Computed values

WC gives In2AlP2Sb in Imm2, no. 44 (-1% biaxial strain parallel to (001)) a mean atomic volume of 26.6 Å3/atom. WC+U gives cadmium manganite (CdMn2O4) in Fddd, no. 70 a total magnetic moment per atom of 0.00 μB per atom. SevenNet-0 (machine-learned potential) predicts that ScTaO4 in Cmc21 has a mean atomic volume of 13.1 Å3/atom. Experiment gives AuSn2 (Pbca) a volume of 23.88 Å³/atom (diffraction). LDA gives AuSn2 in Fm-3m, no. 225 a mean atomic volume of 24.3 Å3/atom. HSE predicts that MgGeZnO3 in P3m1, no. 156 (lattice parameters set to MgCdZnO3 values) has a computed VBM–CBM gap of 2.03 eV. Measurements on unstrained SiO2 (P3221) find a volume of 12.58 Å³/atom (298 K, diffraction). PET-OMat-S+D3(BJ) (machine-learned potential) gives silicon(IV) oxide (SiO2) in C2, no. 5 (+1.5% biaxial strain parallel to (001)) a mean atomic volume of 17.5 Å3/atom. GGA-PBEsol gives Zr2AlN in P63/mmc (-2% biaxial strain in the (0001) plane) a density of states within about 0.2 eV of the Fermi energy of 0.395 states/eV per atom. HSE03 gives HCoO2 in Pnnm, no. 58 a computed minimum direct band gap of 3.595 eV. GGA-PBEsol gives TiMoSi4 in Amm2 (+2.4% biaxial strain in the (100) plane, other dimensions held) (remark: doubtful) an E_strained − E_unstrained of 14.07 meV/atom. GGA-PBE gives HfIr3Rh3As4 in Amm2, no. 38 (+2% biaxial strain parallel to (100)) a mean atomic volume of 16.1 Å3/atom. Measurements on PbTiO3 (P4mm) find a volume of 12.63 Å³/atom (diffraction). LDA predicts that lead titanium oxide (PbTiO3) in I4/mcm, no. 140 has a mean atomic volume of 11.8 Å3/atom. In the lab, unstrained LiF (Fm-3m) shows a volume of 8.17 Å³/atom (diffraction). GGA-PBE predicts that B1 lithium fluoride (+0.5% biaxial strain parallel to (001)) has a mean atomic volume of 8.4 Å3/atom.